Computed values

PBE run on InGa2AlO6 (space group R3), +1% biaxial strain in the (0001) plane finished: calculated minimum direct band gap = 2.390 eV
MACE-MPA-0 (machine-learned potential) run on Hf2AuAl3 (space group R-3m), +2.4% biaxial strain in the (11-20) plane finished: volume per atom = 18 A^3/atom
PET-MAD-S 1.6 (machine-learned potential) run on ScInN2 (space group C2/m), -0.5% biaxial strain in the (001) plane finished: volume per atom = 12 A^3/atom
PBEsol run on InGa6As7 (space group R3m), +1.6% biaxial strain in the (11-20) plane, other dimensions held finished: average nearest-neighbour interatomic distance = 2.491 angstrom, shortest As–neighbor distance in the first coordination shell = 2.473 angstrom, distance from arsenic to the furthest atom in its first coordination sphere = 2.662 angstrom
PBEsol run on hafnium orthosilicate (HfSiO4) (space group Cmmm) (remark: doubtful) finished: a-axis length = 6.329 angstrom, ⟨d⟩ from the Hf site to its 6 NNs = 2.049 angstrom
Stillinger-Weber (force field) run on 18R-zinc(II) sulfide (space group R3m), +1.5% biaxial strain in the (0001) plane, other dimensions held finished: E_strain = 4.316 meV/atom, mean in-plane normal stress in the tension-positive convention = 2.250 GPa
PET-MAD-S 1.6 (machine-learned potential) run on Cs4SnS4 (space group P-43m) finished: bulk modulus = 15 GPa
PBEsol run on Li2MgGa (space group P6_3/mmc) finished: crystallographic density Dx = 2.394 g/cc, average nearest-neighbour interatomic distance = 2.668 angstrom, a-axis length = 4.629 angstrom, unit cell dimension c = 8.069 angstrom, ⟨d⟩ from the Ga site to its 11 NNs = 2.851 angstrom
HSE06@PBE run on PtZrSSe3, ultrathin sheet, +1.5% biaxial strain in its plane finished: calculated minimum direct band gap = 1.746 eV
r²SCAN+rVV10 run on PbSiCSn (space group R3m) finished: formation enthalpy = 0.2 eV atom⁻¹
PBE run on ReSSe, ultrathin sheet (remark: doubtful) finished: work function = 4.3 eV
PBE run on GdCu (space group Pm-3m), at 4 GPa finished: net magnetic moment μ = 3.6 μB/atom
PBEsol run on Sn2CdIn (space group Fm-3m) (remark: doubtful: it includes the strain energy of another functional's geometry) finished: formation enthalpy = 0.1 eV atom⁻¹
LDA run on GeSiN2O (space group Cm) finished: CBM effective mass = 0.59 m_e
r²SCAN+rVV10 run on GaBAsP (space group R3m), +1.5% uniaxial strain along [1-100] (remark: without LO-TO splitting) finished: maximum zone-center phonon frequency (no LO-TO splitting) = 718 cm-1
PBE run on rock-salt vanadium monocarbide, +0.8% biaxial strain in the (001) plane finished: volume per atom = 9 A^3/atom [measured: unstrained VC (Fm-3m): volume 9.14 Å³/atom (diffraction)]
PBE+U run on Na2Li4Cr2O7 (space group C2) finished: a-axis length = 10.33 angstrom, b-axis length = 5.931 angstrom, unit cell dimension c = 5.203 angstrom, lattice parameter β (conventional cell) = 111.6 deg
PBE run on Al3As2Sb (space group P3m1) finished: orientationally averaged effective hole mass (harmonic average) = 0.219 m_e, Hill-averaged shear modulus GH = 35.13 GPa, E_VRH = 88.13 GPa, elastic stiffness coefficient c11 = 111.8 GPa, elastic stiffness coefficient c12 = 35.64 GPa
PBE0@PBE run on RbAuC2N2 (space group R-3), on the lattice of KAuC2N2 finished: calculated band gap = 4.6 eV
LDA run on AgBSi (space group P6_3/mmc) finished: formation enthalpy = 0.4 eV atom⁻¹
PBE run on Mg2GeSiN4 (space group Pc), +1.5% uniaxial strain along [001], other dimensions held finished: calculated minimum direct band gap = 3.332 eV
SevenNet-l3i5 (machine-learned potential) run on Hf3TiN4 (space group Pm-3m), +1.5% uniaxial strain along [111], other dimensions held finished: E_strain = 3.126 meV/atom, longitudinal stress in uniaxial tension (+) or compression (−) = 5.893 GPa
HSE06+D3(BJ) run on wurtzite zinc(II) selenide (space group P6_3mc) finished: calculated minimum direct band gap = 2.554 eV [measured: band gap 2.8 eV (wurtzite, 0 K, direct)]
r2SCAN run on cubic tricesium hexafluoroaluminate, +1% uniaxial strain along [110] (remark: doubtful: differences from other cells or methods may come from unequal k-meshes, smearings or other settings) finished: static relative permittivity = 10
PBEsol run on 1T-HfS2 (space group P-3m1), +1.6% biaxial strain in the (0001) plane, other dimensions held finished: calculated band gap = 0.9 eV [measured: unstrained HfS2 (P-3m1): band gap 1.96 eV (indirect)]
rigid-ion Morse (force field) run on TiSi3O8 (space group P-4m2), +2% uniaxial strain along [001] finished: E_strain = 1.603 meV/atom, longitudinal stress in uniaxial tension (+) or compression (−) = 1.435 GPa
HSE06 run on Rb4VS4 (space group P-43m) finished: net magnetic moment μ = 0.1 μB/atom
PBE run on PbSnSe3, ultrathin sheet, -1.2% uniaxial strain in its plane, at right angles to a shortest lattice vector finished: near-Fermi-level density of states (DOS, window half-width ≈ 0.2 eV) = 0.323 states/eV per atom
PBE0@PBE run on CdZnSe2 (space group R3m), on the lattice of CdZnS2 finished: calculated minimum direct band gap = 2.696 eV [measured: unstrained CdZnSe2 (alloy, F-43m): band gap 2.1 eV (experimental value quoted from Adachi's 2009 compilation)]
SCAN run on W5MoN6 (space group P-6m2) finished: near-Fermi-level density of states (DOS, window half-width ≈ 0.4 eV) = 0.507 states/eV per atom
PBEsol run on CoZnO2 (space group Cm), -2.25% biaxial strain in the (001) plane finished: volume per atom = 11 A^3/atom
PBE run on RbAgAu6S4 (space group Cm), -2% uniaxial strain along [010] finished: E_strain = 5.377 meV/atom, longitudinal stress in uniaxial tension (+) or compression (−) = -3.055 GPa